Computed values

formula & symmetry & system & measured & theory & remark & top zone-centre optical mode [cm^-1] \\
\hline
CaAl2O4 & P2_1/m & -0.8% biaxial strain parallel to (001) & - & r2SCAN meta-GGA & without LO-TO splitting & 781 \\
w-AlN & - & under uniaxial strain of -1% in the [0001] direction & AlN (F-43m): highest zone-centre phonon 646 cm⁻¹ (film, infrared spectroscopic ellipsometry) & PET-OMat-S (machine-learned potential) & without LO-TO splitting & 715 \\